crystal, symmetry, case, experimental value, functional, result
Sr2Zn3CdO6, "C2, #5", -, -, HISS+SOC, θD from elastic constants 402.6 K
YCuNiP2, "I-4m2, #119", on the lattice of CaCuNiP2, -, DFT (PBEsol), out-of-plane (c-axis) ρλ product 7.977 10⁻¹⁶ Ω m²
rhombohedral BN, -, at 3 GPa, "BN (3-layer polytype, R3m) at ambient pressure: optical gap 5.95 eV (8 K, micro-photoluminescence)", DD-r²SCANH, calculated bandgap energy 6.13 eV
Al3BP3As, "Pmm2, #25", +0.5% biaxial strain in the (001) plane, -, r2SCAN meta-GGA, volume per atom 18.7 A^3/atom